magnesium zinc beryllium telluride MgZn2BeTe4 [I-4, No. 82], light: 450, lifetime: 1, gap: HSE06, bands: semilocal | HSE06, with r²SCAN's spin-orbit correction | calculated band gap in the cell: 2.51 eV
zinc-blende cobalt(II) oxide | r²SCAN+U | formation energy: -1.22 eV/atom [lab value: CoO (cubic, Fm-3m): formation enthalpy = -237.9 kJ/mol, or -1.233 eV/atom (298.15 K)]
NaNO3 (sodium nitrate) [P4_332, No. 212] | HSE | calculated band gap: 5.90 eV
tungsten manganese carbide W3Mn3C [Fd-3m, No. 227] | r²SCAN | magnetic moment: 0.44 μB/atom
SrCo2GeO6 [P-1, No. 2], spin polarisation off | r²SCAN+U | formation energy: -1.87 eV/atom
ZrVZn intermetallic [P4mm, No. 99] | r²SCAN | density: 6.86 g/cm³ | energy above competing phases: 33 meV/atom | cohesive energy: 4.13 eV/atom | states at Fermi level: 0.85 per eV per atom
Nb6WBi intermetallic [F4_132, No. 210] | r²SCAN | bulk modulus: 177 GPa
InSbO3 [Pna2_1, No. 33] | r²SCAN+rVV10 | volume: 14.4 Å³/atom
rubidium lithium scandium sulfide Rb2LiSc3S6 [P-3m1, No. 164] | derived from the RPA on formation and cohesion (on r²SCAN's orbitals) | heat of formation per weight by the RPA: 4.597 kJ/g
Ge2TcO6 [P-31m], start: HSE06 | spin-polarised G0W0@HSE06 | margin from the conduction edge up to the lowest empty d level by G0W0 from HSE06: 0.00 eV
Fe2P3O10Cl [C2, No. 5] | r²SCAN | volume: 15.5 Å³/atom
ZnTi2GeS6 [Pmn2_1, No. 31] | r²SCAN+rVV10 | volume: 20.8 Å³/atom
LiFeRh4Ga6 [C2/m] | r²SCAN | bulk modulus: 161 GPa
sodium cadmium arsenide NaCdAs [P-62m, No. 189] | r²SCAN | volume: 22.2 Å³/atom [lab value: NaCdAs (Pnma): volume = 22.71 Å³/atom (diffraction)]
CuSc2TeO6 [Pnma, No. 62] | r²SCAN+rVV10 | volume: 12.7 Å³/atom
TeSeO4 [P21] | r²SCAN+rVV10 | density: 5.17 g/cm³ | energy above competing phases: 18 meV/atom | cohesive energy: 3.70 eV/atom [lab value: TeSeO4 (Cc): density = 4.927 g/cm³ (X-ray diffraction)]
CaSn4 intermetallic [P-3m1, No. 164] | r²SCAN | volume: 33.1 Å³/atom
ScZr3Cr8Al6C6 [Cm, No. 8] | r²SCAN | bulk modulus: 147 GPa
FeO(OH) (ferric oxyhydroxide) [R3m, No. 160] | r²SCAN+U | magnetic moment: 0.00 μB/atom
yttrium silicide Y2Si [I4/mmm, No. 139] | r²SCAN | volume: 27.4 Å³/atom
RbLi(NO3)2 [Pc, No. 7] | HSE | calculated least direct gap: 5.35 eV
aluminum titanium tantalum nitride AlTiTaN4 [C2/m, No. 12] | r²SCAN | volume: 9.6 Å³/atom
sodium mercury arsenide NaHgAs [P2_1/m, No. 11] | G0W0@HSE06 with spin-orbit coupling | inversion energy by G0W0 (negative if inverted): 2.27 eV | margin of the class by G0W0: 2.27 eV | lasting inversion energy by G0W0: 2.27 eV
Sc3AsSe6 [P6_3/mcm, No. 193] | r²SCAN+rVV10 | magnetic moment: 0.00 μB/atom